Calculated properties

compound, space group, case, method, remark, result, experiment
triclinic Zr3SbO8, P1, -, G0W0@r²SCAN (with r²SCAN's spin-orbit coupling added), -, "theoretical minimum direct band gap (G0W0+SOC) 3.89 eV; theoretical E_g,dir − E_g (G0W0+SOC) 0.32 eV", -
rhombohedral Zr2TaRe3 (10-11), R-3m, -, r²SCAN, -, surface energy σ 3.07 J/m^2, -
hexagonal HfTaMn4 (10-12), P-6m2, -, r²SCAN, -, surface energy σ 2.53 J/m^2, -
cubic La2Ti3O9 (301), I23, -, r²SCAN, -, surface energy σ 0.90 J/m^2, -
trigonal Al3SbTe6 (11-20), P-31c, -, r²SCAN+rVV10, -, IP 5.55 eV, -
KZnGaP2, I-4m2, -, r²SCAN, -, formation energy -0.48 eV atom⁻¹, -
CsLi2Bi, P-3m1, -, r²SCAN+rVV10, -, formation energy -0.55 eV atom⁻¹, -
orthorhombic CsAgTe, Pmma, non-spin-polarized, r²SCAN+rVV10, -, formation energy -0.73 eV atom⁻¹, -
monoclinic Sc6Nb2C7 (011), C2, -, r²SCAN, -, surface energy σ 1.63 J/m^2, -
Li2CaMgAl2N4, P-1, -, an estimate of Ce³⁺'s light (r²SCAN+U ΔSCF and a learned potential's force constants), -, estimated Stokes shift for trivalent cerium 0.24 eV; estimated PL linewidth of each Ce(III) doublet component at T = 300 K 217 meV, -
NiIrGe2, P21/c, -, r²SCAN, -, magnetic moment per atom 0.00 Bohr magnetons per atom, -
triclinic NaSr6O6F (12-1), P1, -, GGA-PBEsol, -, surface energy σ 0.54 J/m^2, -
tetragonal SrScIr, P4/nmm, -, r²SCAN, -, ρ 7.03 g/cm³; energy relative to competing phases 104 meV atom⁻¹; energy of cohesion 4.96 eV atom⁻¹; density of states at the Fermi level 0.42 per eV per atom, -
tetragonal Ir2AgP2Cl, P4/nmm, -, r²SCAN, with spin-orbit coupling, energy relative to competing phases 112 meV atom⁻¹, -
monoclinic NdRuSi2, P21/m, -, r²SCAN, -, V/N 18.5 Å³/atom, volume 18.17 Å³/atom (diffraction)
triclinic Ce2Y15Ta5Tc2O42, P1, -, r²SCAN, -, formation energy -3.53 eV atom⁻¹, -
B2AsP, P-4m2, -, DD-RSH-CAM with spin-orbit coupling, -, theoretical E_g 1.55 eV, -
monoclinic Cu2PdGeO4, C2/m, -, HSE, -, theoretical lowest direct bandgap 2.57 eV; theoretical band gap in the presence of spin-orbit coupling 2.28 eV, -
VMn4Co14, P-1, -, r²SCAN, -, ρ 8.30 g/cm³; energy relative to competing phases 10 meV atom⁻¹; energy of cohesion 4.51 eV atom⁻¹; density of states at the Fermi level 0.72 per eV per atom, -
trigonal LaCrTeO6, P-31c, -, r²SCAN, -, magnetic moment per atom 0.00 Bohr magnetons per atom, -
rhombohedral Tb3Au3GeSb3, R3c, -, r²SCAN, 4f moments left out, magnetic moment per atom 0.00 Bohr magnetons per atom, -
orthorhombic Cs2SrF4 (111), Pbam, -, r²SCAN+rVV10, -, surface energy σ 0.36 J/m^2, -
orthorhombic Na2MgCl4, Pbam, -, HSE, -, theoretical lowest direct bandgap 6.48 eV, -
hexagonal BaIrO3 (barium iridium trioxide), P63cm, -, r²SCAN, -, bulk modulus K 75 GPa, -
Na4SnS4, P-421c, -, HSE, -, theoretical lowest direct bandgap 3.21 eV; theoretical band gap in the presence of spin-orbit coupling 3.21 eV, "Na4SnS4 (tetragonal, second modification): band gap 3.25 eV"
monoclinic Ni2TiSi2O8, P21/c, -, r²SCAN+U, -, ρ 4.14 g/cm³; energy relative to competing phases 109 meV atom⁻¹, -
rhombohedral Sr3Mg2As2Te2, R-3m, neutral Te vacancy, r²SCAN+rVV10, -, M_tot(with vacancy) − M_tot(pristine) 0.00 Bohr magnetons, -
orthorhombic YWC2 (001), Pnma, -, r²SCAN, -, surface energy σ 1.84 J/m^2, -
trigonal Ni12GaTe20Cl3, P-3m1, -, vdW-DF-cx, -, magnetic moment per atom 0.00 Bohr magnetons per atom, -
hexagonal TaFe3, P63/mmc, -, r²SCAN, -, formation energy 0.15 eV atom⁻¹, -
orthorhombic Y5Ni10Cu2, Imm2, non-spin-polarized, r²SCAN, -, formation energy -0.31 eV atom⁻¹, -
hexagonal KWO3, P63/mmc, "neutral O vacancy, O-rich", r²SCAN, -, E_f 5.20 eV, -